compound  symmetry  method  remark  E_f [eV atom⁻¹]  expt.
tetragonal PbTiO3  -  PBE  -  -2.33  formation enthalpy -1195 kJ/mol (298 K)
TiTaRuPt  Pmmm  PBEsol  -  -0.58  -
Sr2TiSnO6  Pmm2  PBE  -  -2.66  -
Sn3C2Ge  I-4m2  PBE  -  0.71  -
PdSi  F-43m  PBE  -  -0.03  PdSi (Pnma): formation enthalpy -57.8 kJ/mol
In2O3  Pnma  PBEsol  -  -1.48  In2O3 (Ia-3): formation enthalpy -221.3 kcal/mol (298 K)
InAl2P2As  Imm2  r2SCAN  -  -0.60  -
InAl2BN4  P3m1  MACE-MPA-0 (machine-learned potential)  -  -0.61  -
NbW2Ga6  C222  r2SCAN  doubtful: it includes the strain energy of another functional's geometry  0.04  -
Nb3TaO8  C222  WC  -  -2.78  -
cubic CaZrO3  Pm-3m  MACE-MPA-0 (machine-learned potential)  -  -3.22  CaZrO3 (Pnma): formation enthalpy -1767 kJ/mol (298 K, Kubaschewski's thermochemical tables)
Li4CoF7  F-43m  PBEsol  -  -2.48  -